DFT results

Within r2SCAN+rVV10, SrAu2SnS4 in I222 is found to have an energy above hull of 57 meV/atom, a cohesive energy of 3.97 eV/atom, a density of 6.07 g/cm³ and a formation energy with spin-orbit coupling of -0.791 eV/atom. hexagonal BaIr2Ga9 in P6/mmm was studied in r2SCAN, where its mean Bader charge (Ba) equals 1.28 e, its mean Bader charge (Ir) equals -1.49 e and its mean Bader charge (Ga) equals 0.19 e. Within r2SCAN, hexagonal Ba3In2Al3 in P6_3/mmc is found to have a permittivity at 633 nm (ε1) of 1.1 and a permittivity at 633 nm (ε2) of 20. Within r2SCAN, tetragonal Y4PtZn3 in P4/mmm is found to have a states at Fermi level with spin-orbit coupling of 0.70 per eV per atom and a cohesive energy with spin-orbit coupling of 3.85 eV/atom. Within r2SCAN, monoclinic Ni2Al5 in C2/c is found to have a bulk modulus of 120 GPa. Within r2SCAN+rVV10, C15H18N2O2 in P1 is found to have a distance to the next valence band of 0.03 eV. Within r2SCAN+rVV10, monoclinic Ba6Sb2PI3 in C2/m is found to have an energy above hull of 6 meV/atom, a cohesive energy of 3.92 eV/atom, a density of 4.71 g/cm³ and a formation energy with spin-orbit coupling of -1.672 eV/atom. Within r2SCAN+U shifted to the HSE06 gap, orthorhombic FrCeCl5 in Immm is found to have a refractive index at long wavelengths of 1.79, an electronic permittivity of 3.20, a refractive index at 589 nm of 1.87, a birefringence at long wavelengths of 0.136, a birefringence at 589 nm of 0.172 and a Abbe number of 11. Within HSE06, cubic ZrSnF6 in Fm-3m is found to have a computed least direct gap of 5.57 eV, a computed band gap with spin-orbit coupling of 5.50 eV and a computed least direct gap with spin-orbit coupling of 5.50 eV. Within r2SCAN, Ni5CuZn3 in P-62m is found to have an absorption of a small sphere in water (400 to 700 nm) of 22 μm²/μm³ and an absorption of a small sphere in water (700 to 1350 nm) of 4.7 μm²/μm³. 6H-ZnSe was studied in r2SCAN shifted to the HSE06 gap, where its refractive index at long wavelengths equals 2.46, its electronic permittivity equals 6.04, its refractive index at 589 nm equals 2.62, its birefringence at long wavelengths equals 0.005, its birefringence at 589 nm equals 0.004 and its onset of direct absorption at 1 per μm equals 2.47 eV. In the lab, ZnSe (F-43m) shows an electronic permittivity of 5.9. In the lab, ZnSe (cubic, F-43m) shows a refractive index of 2.6 (single crystal, at 633 nm). orthorhombic LuPt2Be in Cmcm was studied in r2SCAN, where its interband ε2 (3 eV) equals 15 and its interband ε2 (5 eV) equals 7.0.